Computed values

rigid-ion Morse (force field) gives SnO2 (C2) (+2% biaxial strain in the (001) plane) a volume of 32.2 Å³ per atom. Experiment gives unstrained SnO2 (P42/mnm) a volume of 11.92 Å³/atom (diffraction). MACE-MPA-0 (machine-learned potential) predicts that tetragonal SrMn<sub>2</sub>BiO<sub>6</sub> (No. 107) (-2.4% uniaxial strain along [100]) has a volume of 12.2 Å³ per atom. revTPSS gives tetragonal YBi<sub>2</sub>O<sub>4</sub>Cl (No. 123) a volume of 16.6 Å³ per atom. Measurements on it find a volume of 16.46 Å³/atom (diffraction). PET-OMAD-S (machine-learned potential) predicts that monoclinic Mg<sub>2</sub>InVO<sub>6</sub> (No. 9) (+3% biaxial strain in the (001) plane) has a volume of 12.2 Å³ per atom. PET-MAD-S 1.6 (machine-learned potential) gives tetragonal BaNiSnTe<sub>4</sub> (No. 82) a volume of 31.4 Å³ per atom. PET-OMat-S (machine-learned potential) gives EuZn2Ge2 (P4/nmm) (+4.5% biaxial strain in the (110) plane) a volume of 21.3 Å³ per atom. PBEsol gives MgMnTi4O8 (F-43m) a volume of 10.7 Å³ per atom. PBEsol predicts that hexagonal Pt<sub>3</sub>In<sub>2</sub> (No. 194) (-2.25% uniaxial strain along [0001]) has a volume of 18.3 Å³ per atom. SevenNet-0 (machine-learned potential) predicts that Ga2PSb (Pmm2) has a volume of 24.8 Å³ per atom. r²SCAN predicts that orthorhombic ZrHf<sub>2</sub>O<sub>6</sub> (No. 21) (at 1.5 GPa) has a volume of 24.3 Å³ per atom. GFN1-xTB (tight binding) gives orthorhombic ordered Ga<sub>0.8</sub>Al<sub>0.2</sub>P (No. 44) a volume of 22.3 Å³ per atom. PBE gives tetragonal SrCaAl<sub>2</sub>O<sub>6</sub> (No. 123) a volume of 10.9 Å³ per atom. MACE-MPA-0 (machine-learned potential) predicts that trigonal CoZnTe<sub>2</sub> (No. 156) (-1.5% biaxial strain in the (11-20) plane) has a volume of 26.4 Å³ per atom. SevenNet-0 (machine-learned potential) predicts that orthorhombic GeHf<sub>2</sub>O<sub>6</sub> (No. 21) has a volume of 22.3 Å³ per atom. PBE predicts that Fe3Ni3B2 (P21) has a volume of 9.6 Å³ per atom. PET-OMAD-S (machine-learned potential) predicts that orthorhombic ordered Cu<sub>2</sub>Sb<sub>0.25</sub>As<sub>0.75</sub> (No. 38) (+1% biaxial strain in the (010) plane) has a volume of 14.4 Å³ per atom. PBEsol predicts that orthorhombic SnPbSeTe (No. 25) has a volume of 30.4 Å³ per atom. PBEsol predicts that SnSi6C7 (R3m) (-2.25% uniaxial strain along [0001]) has a volume of 10.9 Å³ per atom. PBEsol gives GeSiCSn (Pmn21) a volume of 16.8 Å³ per atom. GFN1-xTB (tight binding) gives hexagonal GaAs (gallium(III) arsenide) (No. 194) a volume of 19.8 Å³ per atom. In the lab, GaAs (F-43m) shows a volume of 22.59 Å³/atom (diffraction). MACE-MPA-0 (machine-learned potential) predicts that monoclinic Mg<sub>2</sub>CdZnSe<sub>4</sub> (No. 8) has a volume of 27.0 Å³ per atom. PW91 gives PtPd2NiSi4 (Pm) (-0.8% biaxial strain in the (001) plane) a volume of 14.5 Å³ per atom. LDA gives rock salt indium(III) nitride a volume of 12.4 Å³ per atom. Experiment gives InN (P63mc) a volume of 15.39 Å³/atom (diffraction). PBE predicts that monoclinic LaZrFe<sub>4</sub>Si<sub>4</sub> (No. 12) has a volume of 14.9 Å³ per atom.